Computed values

Compound; Symmetry; System; Functional; Remark; Result; experiment
full-Heusler VCo2Ga; -; Ir at the Co position, doped with 25% iridium; DFT-r2SCAN; -; "density of states within about 0.4 eV of the Fermi energy 0.390 states/eV per atom; total spin magnetic moment of the cell 4 Bohr magnetons; maximum site-projected spin moment 1.437 Bohr magnetons"; -
W4Mn; I4/m; (1 0 0) facet, 10.3 Å thick; DFT-HSE06; -; "density of states within about 0.2 eV of the Fermi energy 0.433 states/eV per atom; spin polarization near E_F -1.57 %; maximum site-projected spin moment 4.077 Bohr magnetons"; -
ScAlO3 perovskite; Pnma; Ge substituting for Al, 25% Ge; DFT-HSE06; -; "computed largest energy gap near the Fermi level 4.008 eV; computed energy of the lowest unoccupied state relative to the highest occupied state 0.825 eV; total spin magnetic moment of the cell 1 Bohr magnetons; maximum site-projected spin moment 0.303 Bohr magnetons"; -
Cs2SeS2; Cmc21; neutral Cs self-interstitial, pure-element reservoirs, 40-atom supercell; PBEsol+D3(BJ); doubtful: it includes the strain energy of another functional's geometry; formation enthalpy -0.17 eV; -
Ba2LaTi2O7; I4/mmm; neutral H interstitial defect, 24-atom supercell; DFT-r2SCAN; -; largest atomic shift in the host crystal 0.258 Å; -
InGa6P3As4; P1; neutral As vacancy (site 1 of 4), 28-atom cell, from the pure elements; DFT (LDA); doubtful: it includes the strain energy of another functional's geometry; formation enthalpy 3.46 eV; -
VIr8; -; (110) slab, film thickness ~11 Å, {100}-oriented with respect to the parent cubic axes, Co in place of the outermost Ir; DFT-HSE06; doubtful: the result may owe much to the strain of another method's geometry; "density of states within about 0.2 eV of the Fermi energy 0.392 states/eV per atom; spin polarization near E_F -5.84 %"; -
α-GeSe; Pnma; Rh substituting for Ge, 1 in 16; rVV10; -; "computed largest energy gap near the Fermi level 0.262 eV; computed energy of the lowest unoccupied state relative to the highest occupied state 0.167 eV"; undoped GeSe (Pnma): band gap 1.2 eV (optical)
BaHfP2; R-3m; (11-20) facet, 9.7 Å thick; DFT (LDA); doubtful: it includes the strain energy of another functional's geometry; surface energy γ 1.08 J m⁻²; -
γ-gallium selenide; R3m; Re at the Ga position (site 2 of 2), doped with 25% rhenium; r²SCAN+rVV10; -; computed energy of the lowest unoccupied state relative to the highest occupied state 0.000 eV; -
NbMoS4; Pmmn; two-dimensional structure, N = 2 layers; DFT (LDA); -; density of states within about 0.2 eV of the Fermi energy 0.509 states/eV per atom; -
MgPb2SSe2; Imm2; -; rSCAN; doubtful: it includes the strain energy of another functional's geometry; ΔH_f -0.91 eV atom⁻¹; -
Mg3MoN4; C2/m; neutral N vacancy (site 2 of 3), pure-element reservoirs, 48-atom supercell; r²SCAN+D3(BJ)-ATM; doubtful: it includes the strain energy of another functional's geometry; formation enthalpy 3.42 eV; -
Au3Cu; Pmmn; Hg substituting for Au (site 2 of 2), 1 in 24; DFT-HSE06; -; density of states within about 0.4 eV of the Fermi energy 0.243 states/eV per atom; -
orthorhombic yttrium nickelate; -; -; DFT-r2SCAN; -; "cell parameter a 5.492 Å; length of lattice vector b 7.396 Å; c-axis length 5.168 Å; crystallographic density D_x 6.189 g/cm3; nearest-neighbor distance averaged over all atoms 1.995 Å; smallest interatomic separation 1.922 Å"; -
Heusler MnRu2Ga; Fm-3m; (110) surface, 4.2 Å film; DFT-r2SCAN; "not the ground state; doubtful"; net spin moment 0.42 μB per atom; -
W5Mo2C7; P-6m2; -; PBEsol+DMFT; -; "max. long-lived d moment (PM state) 0.000 Bohr magnetons; largest instantaneous d-shell magnetic moment 1.704 Bohr magnetons"; -
TaPdNiTe3; -; neutral Te vacancy (next to 3 Pd and 1 Ta) in a sheet, 36-atom supercell; DFT-PBEsol; -; "thickness excluding van der Waals radii 4.146 Å; mean radial displacement of the defect's first coordination shell (positive outward) -0.053 Å; largest atomic shift in the host crystal 0.287 Å"; -
TaW3S2Se6; P3m1; neutral Se vacancy (site 2 of 6), 36-atom supercell; DFT (LDA); doubtful: the average over energy may be far from the value at the Fermi level itself, and can even change the other way; density of states within about 0.4 eV of the Fermi energy 0.242 states/eV per atom; -
ScAgGa; P-6m2; -; PET-OMAD-S (machine-learned potential); -; bulk elastic modulus 90 GPa; -
BeGeN2; Pna21; (0 1 0) facet, 5.9 Å thick; DFT-r2SCAN; -; EA 3.40 eV; -
uranium oxysulfide; P4/nmm; (1 0 0) facet, 9.4 Å thick; TASK; doubtful; "density of states within about 0.2 eV of the Fermi energy 0.531 states/eV per atom; spin polarization near E_F 100 %"; -
Ba3SrAu4Sn2; C2; -; DFT (LDA); doubtful: it includes the strain energy of another functional's geometry; energy of mixing ΔE_mix (reference states: Ba2Au2Sn and Sr2Au2Sn, both in space group Immm) 6.705 meV per atom; -
Mo4ReS9Te; Cm; sheet, 1 layer; DFT-r2SCAN; -; net spin moment 0.03 μB per atom; -